When Ti$_{6}$Al$_{2}$N in I4/mmm is calculated with PBEsol+DMFT at 600 K with a fixed double counting, the share of the density of states projected onto magnetic ions at the poorer gap edge in dynamical mean-field theory (0 if there is no gap or a wide band sets it) is 0.00 %. We ran rev-vdW-DF2 on CdIn$_{2}$F$_{4}$ in I4/mmm and found that its exfoliation energy normalised by in-plane area is 22.7 meV/Å^2, its single-layer E$_{vac}$ − E$_{VBM}$ (E$_{vac}$ − E$_{F}$ for a metal) is 5.28 eV, its areal magnetization of an isolated monolayer is 0 μB per nm², its computed monolayer E$_{g}$,dir − E$_{g}$ is 1.16 eV and its computed band gap increase from bulk to freestanding monolayer is 0.47 eV. We ran the RPA on the bulk modulus (on r2SCAN's orbitals) on Ca$_{3}$GaN in Pm-3m and found that its bulk modulus K calculated within the RPA is 54.3 GPa. We ran r2SCAN on TbTiSi in P4/nmm and found that its crystallographic density D$_{x}$ is 6.26 g/cm^3, its ΔE vs. competing phases is -33 meV/atom and its N(E$_{F}$) is 0.41 per eV per atom. We ran r2SCAN on YIn(PO$_{4}$)$_{2}$ in I-4m2 and found that its ion-clamped dielectric constant (r²SCAN) is 3.21. We ran r2SCAN on Cs$_{3}$IrO$_{4}$ in I4/mmm and found that its bulk modulus B$_{0}$ is 34 GPa. We ran HSE06 on Cu2CdGeTe2Se2 in C2 and found that its computed minimum direct band gap is 0.74 eV and its computed band gap in the presence of spin-orbit coupling is 0.61 eV. When AgIn$_{3}$As$_{2}$S$_{2}$ in P-4m2 is calculated with AFQMC on cohesion (against r2SCAN), the AFQMC correction to E$_{coh}$ is 0.08 eV/atom. When Fe$_{5}$Ni$_{7}$ in C2/m is calculated with r2SCAN, the magnetic moment is 1.60 μB/atom. When MoRu$_{2}$ in C2/m is calculated with r2SCAN, the magnetic moment is 0.00 μB/atom. We ran PBEsol on a MgTi$_{4}$Co$_{5}$(11-20) slab in R-3m and found that its vacuum work function is 4.31 eV. We ran r2SCAN on ScCo3SiC in P6/mmm and found that its computed E$_{gap}$ is 0.00 eV. We ran PBEsol+DMFT at 600 K with a fixed double counting on Fe$_{3}$Ir in P-6m2 and found that its share of the density of states projected onto magnetic ions at the poorer gap edge in dynamical mean-field theory (0 if there is no gap or a wide band sets it) is 0.00 %. As measured, Ge0.5Si0.5 (alloy, amorphous) has an optical gap of 1.45 eV (film, hydrogenated a-Si,Ge:H, about 50 at.% Ge, glow discharge, Tauc plot). We ran HSE06 on zinc blende Ge$_{0.5}$Si$_{0.5}$ in F-43m and found that its computed E$_{gap}$ is 1.08 eV. When Ca$_{3}$CoNb$_{2}$O$_{9}$ in P2$_{1}$/c is calculated with r2SCAN+U, the crystallographic density D$_{x}$ is 4.71 g/cm^3 and the ΔE vs. competing phases is -20 meV/atom. We ran PBEsol+DMFT at 600 K with a fixed double counting, paramagnetic on inverse perovskite Ti$_{3}$InC (double counting: fixed, bands: pbesol, kelvin: 600) and found that its DMFT bandgap E$_{g}$ in the PM phase is 0.0 eV, its m*/m$_{band}$ (DMFT) is 1.26, its Sommerfeld coefficient γ per formula unit from DMFT is 10.1 mJ/(mol K²), its largest long-time local moment (z component, paramagnetic DMFT) is 0.17 μB and its largest unscreened (instantaneous) local moment along one axis within DMFT is 1.61 μB. In experiments on NaO2 (Fm-3m), the formation enthalpy is -259 kJ/mol (298 K). When NaO2 in Cmce is calculated with r2SCAN, the formation energy from the elements is -0.85 eV/atom. As measured, Mo2N (I41/amd) has a volume of 11.76 Å³/atom (diffraction). We ran PBEsol on Mo2N in I41/amd and found that its atomic volume is 11.8 Å3/atom. We ran HSE06 on MgVO$_{3}$ in P-1 and found that its computed minimum direct band gap is 3.04 eV. When Zr$_{2}$GaN in P6$_{3}$/mmc is calculated with the RPA on formation and cohesion (on r2SCAN's orbitals) (remark: from hcp Zr), the RPA energy of formation ΔE$_{f}$ is -1.22 eV/atom. When CoO$_{2}$ (cobalt(IV) oxide) in C2/m is calculated with r2SCAN+U+rVV10, the energy gain of the most stable altermagnetic configuration over the lowest non-altermagnetic one is -13.3 meV per magnetic atom. We ran r2SCAN+U on Sr$_{2}$Ru$_{3}$O$_{8}$ in C2/m and found that its atomic volume is 13.9 Å3/atom. We ran diffusion Monte Carlo on cohesion (with LDA's fixed nodes) on SiB$_{3}$ (triboron silicide) in Imma and found that its DMC atomization energy per atom is 5.72 eV/atom. We ran r2SCAN on AlSbO$_{3}$ in R-3 and found that its elastic shear modulus is 27 GPa and its elastic modulus (E) is 65 GPa. We ran r2SCAN on La$_{3}$Mn$_{4}$Sn$_{4}$ in Immm and found that its max. atomic moment is 4.05 μB, its μ_0M_s is 0.00 T, its Fermi-level spin polarization magnitude is 0.00 % and its energy advantage of parallel spin alignment over the best alternative arrangement is -109 meV per magnetic atom. We ran r2SCAN on CaPdSn$_{3}$ in I4mm (without spin polarization) and found that its atomic volume is 25.5 Å3/atom. We ran r2SCAN on Ac2PuO6 in Pnnm and found that its elastic shear modulus is 18 GPa and its elastic modulus (E) is 50 GPa. When L12 NiPt$_{3}$ in Pm-3m is calculated with r2SCAN, the formation energy from the elements is -0.09 eV/atom. When Li$_{2}$HgSiO$_{4}$ in I-42m is calculated with derived from VASP (r2SCAN) and from the RPA on formation and cohesion (on r2SCAN's orbitals), the RPA formation energy minus that of the density functional is -0.039 eV/atom. When low-cristobalite gallium(III) phosphate is calculated with AFQMC on cohesion (with the RPA's size correction), the AFQMC cohesive energy is 5.223 eV/atom and the relative correlation contribution to the cohesive energy is 36 %. We ran r2SCAN on TmCoGa$_{3}$ in Pnma (remark: 4f moments left out; the magnetic order is undecided) and found that its max. atomic moment is 0.52 μB, its μ_0M_s is 0.00 T, its Fermi-level spin polarization magnitude is 0.00 % and its energy advantage of parallel spin alignment over the best alternative arrangement is -2 meV per magnetic atom. When CaCrO(PO$_{4}$) in C2/c is calculated with r2SCAN+U, the magnetic moment is 0.00 μB/atom.